The (10-10) surface of wurtzite CdTe [P63mc] (4.0 Å film) was studied in WC, where its conduction band minimum below the vacuum level equals 3.7 eV. When CdTe (F-43m) is measured, the electron affinity is 4.28 eV.